Calculated properties

Task: estimate the r2SCAN+rVV10 result for Cs2Zn3Se4 (#72).
Answer: bulk modulus B0 30 GPa

Task: estimate the r2SCAN+rVV10 result for PbVO3 (P4mm).
Answer: bulk modulus B0 73 GPa

Q: What does r2SCAN+U give for Mg2MoO4 (P4122)?
A: The bulk modulus B0 is 151 GPa.

Task: estimate the DFT-r2SCAN result for RbScZr2O2N2 (#160).
Answer: bulk modulus B0 157 GPa

Q: What does DFT-r2SCAN give for Ba2Sc12Pd10CuSb12S2 (#25)?
A: The bulk modulus B0 is 90 GPa.

Experiment gives CrNbO4 (alloy, P42/mnm) a bulk modulus of 180 GPa.
Task: estimate the DFT-r2SCAN result for CrNbO4 (#109).
Answer: bulk modulus B0 225 GPa

Q: What does r2SCAN+rVV10 give for W3TeSe5 (#160)?
A: The bulk modulus B0 is 50 GPa.

Q: What does DFT-r2SCAN give for TiRe4Si (#65)?
A: The bulk modulus B0 is 312 GPa.

Task: estimate the DFT-r2SCAN result for In2VO4(AsO4) (Pmma).
Answer: bulk modulus B0 85 GPa

Q: What does r2SCAN+U give for Ca7LaCr7SiO32 (#23)?
A: The bulk modulus B0 is 82 GPa.

Q: What does r2SCAN+U give for Cu2MoO4 (#15)?
A: The bulk modulus B0 is 64 GPa.

Task: estimate the DFT-r2SCAN result for PrPdTl (P-62m).
Answer: bulk modulus B0 84 GPa

Task: estimate the DFT-r2SCAN result for Ba12Al14O33 (#1).
Answer: bulk modulus B0 87 GPa

Task: estimate the r2SCAN+rVV10 result for CoTe3 (#10).
Answer: bulk modulus B0 48 GPa

Task: estimate the DFT-r2SCAN result for Sn5Te6 (C2/m).
Answer: bulk modulus B0 35 GPa

Q: What does r2SCAN+rVV10 give for Cs2Rb11Ag2P5 (#194)?
A: The bulk modulus B0 is 17 GPa.

Q: What does DFT-r2SCAN give for V4O (P4/nmm)?
A: The bulk modulus B0 is 151 GPa.

Q: What does r2SCAN+rVV10 give for PoO(TeO3) (C2/c)?
A: The bulk modulus B0 is 49 GPa.

Q: What does DFT-r2SCAN give for NaTh2S3 (#194)?
A: The bulk modulus B0 is 62 GPa.

Task: estimate the DFT-r2SCAN result for Nb2Mo2MnBeAlSi (#46).
Answer: bulk modulus B0 186 GPa

Task: estimate the DFT-r2SCAN result for BaSr3N2Br2 (R-3m).
Answer: bulk modulus B0 47 GPa

Q: What does DFT-r2SCAN give for AuIn3O6 (#2)?
A: The bulk modulus B0 is 171 GPa.

Task: estimate the DFT-r2SCAN result for Pt3Sc4GeO14 (#166).
Answer: bulk modulus B0 227 GPa

Task: estimate the DFT-r2SCAN result for CoNi3As8 (R-3).
Answer: bulk modulus B0 129 GPa

Q: What does DFT-r2SCAN give for BaBe3O4 (#190)?
A: The bulk modulus B0 is 144 GPa.

Task: estimate the DFT-r2SCAN result for Ca4Ga7AlO16 (Pm).
Answer: bulk modulus B0 192 GPa

Q: What does DFT-r2SCAN give for Li7Hf14N18 (#12)?
A: The bulk modulus B0 is 194 GPa.

Q: What does DFT-r2SCAN give for Pb12Ti11TcO36 (P4mm)?
A: The bulk modulus B0 is 80 GPa.

Task: estimate the r2SCAN+rVV10 result for CuAl2PN4 (#31).
Answer: bulk modulus B0 217 GPa

Task: estimate the DFT-r2SCAN result for Hf5Ta3N12 (#199).
Answer: bulk modulus B0 254 GPa

Q: What does r2SCAN+rVV10 give for Hf2Zr4AgHg (#47)?
A: The bulk modulus B0 is 115 GPa.

Task: estimate the DFT-r2SCAN result for Pd3Ge2 (#62).
Answer: bulk modulus B0 152 GPa